Calculated properties

zircon-type VYbO4; revPBE; spin magnetic moment of Yb 0.80 μB
perovskite FeYbO3; BLYP; spin magnetic moment of Yb 0.53 μB; spin magnetic moment of Fe 2.62 μB
YbPO4 (I41/amd); BEEF-vdW; spin magnetic moment of Yb 0.75 μB
YbNaP2S6 (P-1); optB88-vdW; spin magnetic moment of Yb 0.51 μB
AgYbGe (P-62m); vdW-DF3-opt2; spin magnetic moment of Yb 0.00 μB; vs lab value: ordered moment 1.62 μB (for Yb, neutron diffraction)
YbKSiS4 (P21); MS2; spin magnetic moment of Yb 0.75 μB